As measured, MgSiN2 (wurtzite-type superstructure, orthorhombic, Pna21) has a band gap of 5.6 eV (powder, X-ray absorption and emission spectroscopy). magnesium silicon nitride (MgSiN$_{2}$) [R$\bar{3}$m, no. 166] was studied in r2SCANh, where its calculated band gap equals 6.0 eV.
rhodium vanadate (RhVO$_{4}$) [I4$_{1}$md, no. 109] was studied in DFT-HSE06, where its calculated band gap equals 1.3 eV.